Computed values

r²SCAN+rVV10 predicts that the Pb2PtO4(110) surface [Pbam] has an IP of 3.80 eV.
DFT (r2SCAN) predicts that the (11-1) surface of Ti5Te8 [C2/m] has an IP of 4.79 eV.
DFT (r2SCAN) predicts that the (001) surface of Ca3Al2O6 [I4/mmm] has an IP of 4.42 eV.
DFT (r2SCAN) predicts that the orthorhombic silver(II) fluoride(001) surface has an IP of 7.38 eV.
r²SCAN+rVV10 predicts that the RbNaPbO3(21-1) surface [P21/m] has an IP of 4.58 eV.
DFT (r2SCAN) gives the half-Heusler YPdSb(100) surface an IP of 3.56 eV.
DFT (r2SCAN) predicts that the ScAl(BO3)2(10-14) surface [R-3] has an IP of 7.34 eV.
DFT (r2SCAN) predicts that the Ba4Zr3O10(001) surface [I4/mmm] has an IP of 4.07 eV.
DFT (r2SCAN) predicts that the (201) surface of SeO2 [P42/mbc] has an IP of 7.85 eV.
DFT (r2SCAN) gives a (100)-oriented surface of valentinite (antimony(III) oxide) an IP of 5.43 eV.
DFT (r2SCAN) gives the 1T-zirconium disulfide(0001) surface [P-3m1] an IP of 6.79 eV. Experiment gives ZrS2 (P-3m1) an ionisation energy of 6.9 eV (single crystal, (001) face, photoemission threshold).
DFT (r2SCAN) gives the orthorhombic dicalcium germanide(001) surface an IP of 2.67 eV.
DFT (r2SCAN) predicts that the (102) surface of Sr2ScF7 [P21/c] has an IP of 8.54 eV.
DFT (r2SCAN) predicts that the (110) surface of ZrWO4 [P2/c] has an IP of 5.01 eV.
DFT (r2SCAN) gives the magnesium nitride(100) surface [Pn-3m] an IP of 3.41 eV.
DFT (r2SCAN) gives the Zn2VO4(001) surface [Imma] an IP of 5.30 eV.
r²SCAN+rVV10 gives the cesium potassium antimonide(111) surface [Fm-3m] an IP of 1.96 eV. As measured, CsK2Sb (Fm-3m) has an ionisation energy of 1.93 eV (film, photoemission spectral response).
r²SCAN+rVV10 predicts that the orthorhombic magnesium silicon nitride(100) surface [Pna21] has an IP of 4.95 eV.
DFT (r2SCAN) predicts that the (110) surface of Sr2La2O5 [Cmce] has an IP of 4.42 eV.
DFT (r2SCAN) gives the Cu2MnGeTe4(001) surface [I-42m] an IP of 5.13 eV.
r²SCAN+rVV10 gives the ABW-type LiZnPO4·H2O(110) surface an IP of 6.75 eV.
r²SCAN+rVV10 gives the (011) surface of Ba2AlSbS5 [Pnma] an IP of 4.94 eV.
DFT (r2SCAN) gives the MnSc2Se2S2(110) surface [Imma] an IP of 5.95 eV.
r²SCAN+rVV10 gives the BaSrMgAs2(130) surface [Cmc21] an IP of 3.18 eV.